First-principles data

NiFe₅Re (R3m, #160) by DFT (r2SCAN) -> net magnetic moment μ 2.08 μB/atom
Sr2CrSbO6 (C2/m), spins parallel by AM05+U -> largest single-site spin moment (m_max) 2.894 μ_B [expt.: Sr2CrSbO6 (P-1): ordered moment 2.368 μB (for Cr, 2 K, neutron powder diffraction)]
Ni₄Au₅Pd (Cmmm, #65) by HSEsol -> calculated E_gap 0.00 eV
In₅Al₃Pd₂Ce (Cm, #8), ε_biax = +3% in the (100) plane, all other strains zero by hybrid DFT (HSE06) -> net magnetic moment μ 0.09 μB/atom
HfPd2Co (P4/mmm) by DFT (LDA) -> ΔH_f -0.63 eV per atom
C₂₂H₁₂N₂O₂S (P-1, #2), P = 4 GPa by DSH -> calculated minimum direct band gap 1.825 eV
Mg₄CaBaSb₄ (Cmmm, #65) by DFT (r2SCAN) (remark: doubtful) -> harmonic mean of the directional hole effective masses 0.344 mₑ
CsPo (P63/mmc) by DFT (PBEsol) -> bulk modulus B_0 15 GPa
CuCo (Pmma) by hybrid DFT (HSE06) -> calculated E_gap 0.00 eV
Kr (Fm-3m, #225) by rVV10 -> modulus of rigidity (Hill average) 2.69 GPa, Young's modulus (Voigt–Reuss–Hill average) 6.92 GPa, single-crystal elastic constant C11 7.34 GPa, single-crystal elastic constant C12 4.39 GPa, single-crystal elastic constant C44 4.02 GPa
TiTaRu2Ga4 (P4mm) by DFT (r2SCAN) -> crystal density 9.329 g/cm3, avg. NN distance r_NN 2.666 angstrom, unit cell dimension a 3.977 angstrom, c lattice constant 7.987 angstrom, mean first-shell distance ⟨R⟩ for the Ga site 2.899 angstrom
Mo₃Ti₄ (C2/m, #12) by DFT (r2SCAN) -> D(E) averaged from about 0.2 eV below to about 0.2 eV above E_F 1.226 states/eV per atom
A15 IrTi₃, uniaxial strain ε = +1.5% along [110] by hybrid DFT (HSE06) -> calculated E_gap 0.00 eV [expt.: unstrained IrTi3 (A15, Pm-3n): band gap 0 eV (a metal, no gap)]
W₂B (I4/mcm, #140), uniaxial strain ε = -1.5% along [001] by MACE-MPA-0 (machine-learned potential) -> strain energy per atom 2.979 meV atom⁻¹, uniaxial stress (+ tensile, − compressive) -5.233 GPa
cubic perovskite NiTlF₃ (Pm-3m, #221), (110) in-plane biaxial strain of -1% by hybrid DFT (HSE06) -> volume 13.8 Å^3/atom
AgPS (Pnma, #62) by DFT (PBEsol) -> volume 20.1 Å^3/atom